First-principles data

PBE predicts that a (11-20)-oriented CdHgSSe surface (R3m) (film thickness 8.6 Å) has a valence band maximum below the vacuum level of 5.67 eV.
WC gives a (110)-oriented Fe2PtNi3 surface (P4/mmm) (film thickness 3.6 Å) a density of states N(E) averaged over approximately EF ± 0.2 eV of 1.094 states/eV per atom, a spin polarization near the Fermi level of -65.40 % and a maximum local spin moment of 3.064 Bohr magnetons.
PBE+D3(BJ) predicts that Li_i[0] in wurtzite SiC (36-atom supercell) (remark: doubtful) has a total spin magnetic moment of the cell of 0.001 Bohr magnetons and a maximum local spin moment of 0.000 Bohr magnetons.
PBE gives cubic antiperovskite Ca3GeO (Pm-3m) a volume per atom of 21.5 A^3/atom. In the lab, it shows a volume of 21.14 Å³/atom (diffraction).
HSE06 predicts that TaNbO5 (Pmn21) (remark: doubtful: it includes the strain energy of another functional's geometry) has a mixing energy relative to Ta2O5 and Nb2O5 in the Pmmn structure of 1.366 meV per atom.
PBEsol gives P_Si (next to 1 Ge and 3 Si) in ordered Si0.5Ge0.5 (P-1) (1 of 16 replaced) a substitution energy E_sub of 0.35 eV.
PBEsol predicts that the (11-20) surface of CuPt-ordered In2AsSb (R3m) (8.9 Å film) has an electron affinity χ of 4.01 eV.
PBEsol gives the (010) surface of NiAl3 (C2/m) (6.9 Å film) a ⟨dNN⟩ of 2.529 Å, a distance between the top and bottom atomic planes of the slab of 5.760 Å and a min. internuclear distance of 2.405 Å.